compound, space group, method, remark, result, expt.
ordered Ge₀.₅Si₀.₅O₂, I4₁md, DFT (PBEsol), -, hole mass (harmonic mean over directions) 1.248 m_e, -
Mg2Br3Cl, Cm, RPBE+D3, doubtful, hole mass (harmonic mean over directions) 0.992 m_e, -
Ga4Sc2AlInO12, P1, DFT (PBE), -, hole mass (harmonic mean over directions) 5.138 m_e, -
ordered AlSb₀.₇₅As₀.₂₅, P4̄3m, r²SCAN+D3(BJ), -, hole mass (harmonic mean over directions) 0.209 m_e; shear modulus (Hill average) 35.11 GPa; Young's modulus (Hill average) 88.60 GPa; highest zone-centre vibration of the computed cell 363.2 cm⁻¹; energy of mixing from AlAs and AlSb in the F-43m structure 27.24 meV/atom; Poisson's ratio (Hill average) 0.262, -
Sn3SiS8, C2/m, PBE+D3(BJ), doubtful, hole mass (harmonic mean over directions) 0.963 m_e, -
MoSeTe, C2/m, PBE+D3(BJ), -, hole mass (harmonic mean over directions) 1.453 m_e, -
cubic cesium lead bromide, -, GLLB-SC, -, hole mass (harmonic mean over directions) 0.201 m_e, "CsPbBr3 (Pnma): hole mass 0.24 m_e (single crystal, angle-resolved photoelectron spectroscopy)"
Na₃AgI₄, P4̄3m, RPBE, -, hole mass (harmonic mean over directions) 1.481 m_e; shear modulus (Hill average) 2.49 GPa; Young's modulus (Hill average) 6.98 GPa; highest zone-centre vibration of the computed cell 163.2 cm⁻¹; energy of mixing from AgI and NaI in the F-43m structure 3.776 meV/atom, -
TlAgAl2F8, I4/mmm, DFT (PBE), -, hole mass (harmonic mean over directions) 1.216 m_e, -
ordered Ge₁.₅Sn₀.₅SiN₄, R3̄m, PBE+D3(BJ), -, hole mass (harmonic mean over directions) 0.678 m_e, -
magnesium phosphide, Pn3̄m, DFT (PBE), -, hole mass (harmonic mean over directions) 0.634 m_e, -
ordered In₁.₅Al₀.₅O₃, R3, PBE+D3(BJ), -, hole mass (harmonic mean over directions) 2.707 m_e, -